DFT results

SnMgSiGeN4 (Cm); DFT-LDA; calculated band gap 0.9 eV
CdZnSe2 (R3m); r2SCAN+D4; calculated band gap 1.2 eV [experiment: CdZnSe2 (alloy, F-43m): band gap = 2.1 eV (experimental value quoted from Adachi's 2009 compilation)]
ZrSi$_{3}$O$_{8}$ (R3m, No. 160), 0.5 GPa; GGA-PBE; calculated band gap 4.5 eV
B2 CuZr; PBE+rVV10L; calculated band gap 0.0 eV
InGaAs2 (Fdd2); HSE06 hybrid DFT; calculated band gap 0.8 eV [experiment: Ga0.5In0.5As (alloy, F-43m): band gap = 0.72 eV (polycrystal, 300 K, direct, n = 5e16 to 2.5e18 cm-3, photoconductivity)]
CaMoO$_6$Sn (No. 149); HSE06@PBE; calculated band gap 3.8 eV
Ga7InP8 (P3m1); RPBE; calculated band gap 0.9 eV
pyrochlore Lu$_{2}$Ti$_{2}$O$_{7}$, 8 GPa; HSE03; calculated band gap 4.0 eV
GeHf$_{2}$O$_{6}$ (C222, No. 21); HSE06@PBE; calculated band gap 6.0 eV
MgCd3S2Se2 (Amm2), -1.2% biaxial strain in the (010) plane; revPBE+D3(BJ); calculated band gap 1.3 eV
ordered WSe$_{1.5}$Te$_{0.5}$ (P3m1, No. 156), (0001) plane strained biaxially by +0.5%; optB88-vdW; calculated band gap 0.7 eV
Ni$_{2}$Ge (P6$_{3}$/mmc, No. 194), keeping the Ni$_{2}$Si lattice; GGA-PBEsol; calculated band gap 0.0 eV